Within DFT (LDA), an atomically thin sheet of PtHfSe2Te2 (strained +0.75% along both in-plane axes) is found to have a mean nearest-neighbour distance of 2.585 Å, a distance between the outermost atomic planes of 3.416 Å, a shortest Te–neighbor distance in the first coordination shell of 2.641 Å and a first-shell Te bond distance (max.) of 2.931 Å.
Ti9Nb (P-6m2) (at 10 GPa) was studied in DFT (LDA), where its density of states N(E) averaged over approximately EF ± 0.2 eV equals 1.173 states/eV per atom.
Within DFT-PBEsol, HfWSi4 (Amm2) is found to have a density of states N(E) averaged over approximately EF ± 0.2 eV of 0.447 states/eV per atom.
Within MACE-MPA-0 (machine-learned potential), Li3Mg (Fm-3m) is found to have a min. optical phonon freq. at Γ (imag. as negative) of 213.1 1/cm.
Within PBE+D3(BJ), zirconium tetrachloride (P2/c, No. 13) (uniaxial [100] strain of -1%) is found to have a lattice parameter along the a axis of 6.261 Å, a length of lattice vector b of 7.432 Å, a length of lattice vector c of 6.201 Å, a ρ of 2.821 g cm⁻³, a mean nearest-neighbour distance of 2.394 Å and a shortest Cl–neighbor distance in the first coordination shell of 2.325 Å. As measured, ZrCl4 (P2/c) has a = 6.361, b = 7.407, c = 6.256 Å (X-ray diffraction, on the paper's own axes). As measured, unstrained ZrCl4 (monoclinic, P2/c) has a density of 2.803 g/cm³ (288 K).
Within DFT-PBE, HfTa2Nb4N7 (C2/m) is found to have a volume per atom of 11.0 Å^3/atom.
Within GLLB-SC, Al2PSb (R3m, No. 160) is found to have a hole effective mass mh* harmonically averaged over directions of 0.256 m_0.
Within PW91, Cd2Hg2STe3 (Pm) is found to have a bulk elastic modulus of 40 GPa.